bcc Fe, relaxed from bcc by DFT-PBEsol => C12 177.5 GPa, C44 131.6 GPa, maximum atom-resolved spin moment 2.135 μB [experiment: C12 141 GPa (α, bcc, single crystal, 298 K), C44 117.8 GPa (single crystal, 300 K), ordered moment 2.18 μB (for Fe, net of 3d and 4s parts, neutron diffraction)]
Co (Fm-3m) by DFT-PBEsol => C12 184.6 GPa, C44 157.6 GPa, maximum atom-resolved spin moment 1.631 μB [experiment: C12 160 GPa (298 K), C44 92 GPa (298 K); Co (cubic close-packed (fcc), nanocrystalline, Fm-3m): ordered moment 1.8 μB (film, 21.6 nm, for Co, 300 K, SQUID magnetometry)]
Ni (Fm-3m) by DFT-PBEsol => C12 184.3 GPa, C44 148.7 GPa, maximum atom-resolved spin moment 0.604 μB, Poisson's ratio (Voigt–Reuss–Hill average) 0.296, polycrystalline P-wave velocity 6.294 km s⁻¹, transverse sound velocity v<sub>t</sub> of the polycrystalline aggregate 3.386 km s⁻¹ [experiment: C12 154.9 GPa (single crystal, 300 K), C44 124.7 GPa (cubic, single crystal, 298 K), ordered moment 0.62 μB (for Ni, neutron scattering), Poisson's ratio 0.306 (isotropic, unmagnetised), longitudinal speed of sound 5.63 km/s (polycrystal, 293 K), transverse speed of sound 3078 m/s (293 K, unmagnetized, hard)]